When TiTa$_{2}$Mn$_{3}$ (P4/mmm) is calculated with DFT (PBEsol), the D(E) averaged from about 0.2 eV below to about 0.2 eV above E$_{F}$ is 0.705 states/eV per atom, the DOS spin polarization near E$_{F}$ is -11.45 %, the G$_{H}$ is 98.39 GPa, the VRH-averaged elastic modulus E is 258.9 GPa, the C$_{11}$ is 443.1 GPa and the C$_{12}$ is 137.5 GPa.
When MoP$_{2}$ (P$\bar{6}$m2) is calculated with TM, the calculated energy band gap is 0.00 eV. Experimentally, MoP2 (orthorhombic Cmc21) has a band gap of 0 eV (metallic, no gap).
We ran HSE06 hybrid DFT on ordered Sn$_{0.5}$Ge$_{1.5}$O$_{3}$ (R3) (at 1.5 GPa) and found that its calculated E$_{g}$ (direct) is 4.368 eV.
When ordered Sr$_{0.5}$Ca$_{0.5}$O$_{2}$ (C2) is calculated with DFT-LDA, the formation energy per atom is -2.45 eV/atom.